MgLaY in Cmcm, #63
functional: PBEsol
V/N: 29.7 Å³ per atom

CaZnGa3 in I-4m2
functional: r2SCAN
lowest zone-center optical phonon frequency (negative if imaginary): 64.34 1/cm

LaTi2Ge4 in I4/mmm, #139
functional: r2SCAN
near-Fermi-level density of states (DOS, window half-width ≈ 0.2 eV): 0.408 states/eV per atom

SrMn2Sb2 in P-3m1, #164
functional: SevenNet-l3i5 (machine-learned potential)
remark: not the ground state; without LO-TO splitting
highest Γ-point phonon frequency: 132 1/cm

Y2NiN2 in I4/mmm, #139
functional: MACE-MPA-0 (machine-learned potential)
bulk modulus: 147 GPa

YScInN3 in P2/m, #10
functional: PBEsol
remark: doubtful
low-frequency dielectric constant: 95.7

CsSr2SbO in P4/mmm, #123
functional: MACE-MPA-0 (machine-learned potential)
arithmetic mean of the Voigt and Reuss shear moduli: 19.65 GPa
Young's modulus (Voigt–Reuss–Hill average): 50.01 GPa
C11: 62.86 GPa
C12: 38.01 GPa
C13: 10.90 GPa
C33: 84.63 GPa

BaCu2Ga in C2/m
functional: HSE06
calculated bandgap energy: 0.00 eV

Ni2AlSi2 in P-3m1, #164
functional: PBEsol
formation energy: -0.49 eV atom⁻¹

ScHfAuZn in P4mm
functional: r2SCAN
V/N: 18.7 Å³ per atom

W2Co3Al in Cmmm, #65, -1.2% (001) biaxial strain
functional: r²SCAN+SOC
V/N: 12.2 Å³ per atom

ZrPd2Cd in Fm-3m
functional: PBEsol
C44: 66.68 GPa
ν_VRH: 0.392
longitudinal sound velocity v_l (polycrystalline): 4.479 km s⁻¹
S-wave velocity of the polycrystalline material: 1.889 km s⁻¹
Debye temperature Θ_D from the average sound velocity: 246.3 K

ordered Ba0.25Sr0.75O in Cmmm, #65
functional: r2SCAN
formation energy: -2.94 eV atom⁻¹

SrAgSb in P6_3/mmc, #194
functional: PBE0
remark: doubtful
calculated bandgap energy: 1.16 eV

lanthanum tungsten nitride (LaWN3) in Pmc2_1, #26, at the lattice parameters of YWN3
functional: r2SCAN
calculated bandgap energy: 1.60 eV
experiment: unstrained LaWN3 (R3c): band gap = 1.2 eV (powder)

chalcopyrite MgSiP2 in I-42d, +2% uniaxial strain along [110], other dimensions held
functional: HSE06
calculated minimum direct band gap: 1.989 eV
experiment: unstrained MgSiP2 (chalcopyrite, I-42d): band gap = 2.03 eV

BaMg3Te4 in Pm-3m, #221
functional: r2SCAN
calculated bandgap energy: 0.35 eV

WSeTe in C2/m, #12, -2% (100) biaxial strain
functional: r²SCAN+D3(BJ)
lowest zone-center optical phonon frequency (negative if imaginary): 104.3 1/cm

ordered Cd0.4Hg0.4Zn0.2Se in Cm, #8, at the lattice parameters of Cd2Hg2ZnS5
functional: PET-MAD-S 1.6 (machine-learned potential)
remark: without LO-TO splitting
highest Γ-point phonon frequency: 260 1/cm

Al3PSb2 in I-4m2, #119, (001) in-plane biaxial strain of -4.5%, no out-of-plane cell relaxation
functional: PET-OMAD-S (machine-learned potential)
strain energy E_s: 48.49 meV atom⁻¹
average of the two in-plane principal stresses (tension taken as positive): -7.324 GPa

AuAlSe2 in I-42d, #122
functional: PBEsol
remark: doubtful: the gap is so narrow that the bands may be crossed or inverted
calculated bandgap energy: 0.05 eV

BiGaS3 in P2_1/m, #11
functional: PET-OMAD-S (machine-learned potential)
remark: without LO-TO splitting
highest Γ-point phonon frequency: 399 1/cm

Pt2AgAu5 in I4/mmm, #139, -3% [110] uniaxial strain, lateral dimensions fixed
functional: PBEsol
near-Fermi-level density of states (DOS, window half-width ≈ 0.2 eV): 0.428 states/eV per atom
strain energy E_s: 10.29 meV atom⁻¹
uniaxial stress (tension positive): -7.014 GPa

Pb3HgSn2Te6 in Amm2, #38
functional: PBEsol
near-Fermi-level density of states (DOS, window half-width ≈ 0.4 eV): 0.276 states/eV per atom

Hg3Be3Se4Te2 in P3m1, #156
functional: r2SCAN
formation energy: -0.37 eV atom⁻¹

chalcopyrite ZGP
functional: AM05
V/N: 19.9 Å³ per atom
experiment: volume = 20.05 Å³/atom (diffraction)

Cu2CdGeSSe3 in Cm, #8, pressure: 2 GPa
functional: AM05
remark: doubtful: the gap is so narrow that the bands may be crossed or inverted
calculated bandgap energy: 0.05 eV

Mg2CdZnS4 in R3m
functional: PBEsol
bulk modulus: 62 GPa

ordered Sc0.75Ga0.25N in Pmmm, #47, (010) in-plane biaxial strain of +2.4%, no out-of-plane cell relaxation
functional: PBEsol
strain energy E_s: 17.85 meV atom⁻¹
average of the two in-plane principal stresses (tension taken as positive): 10.70 GPa

ordered Mg0.6Hg0.4Se0.6Te0.4 in Cm, #8
functional: PBEsol
average distance from the Mg site to its 4 nearest neighbors: 2.653 Å

In3Al2N4Sb in R3m, #160
functional: optB88-vdW
calculated bandgap energy: 0.00 eV

ordered ZnS0.25Se0.75 in I-42m, #121, +1% [001] uniaxial strain
functional: MGGAC
calculated bandgap energy: 2.79 eV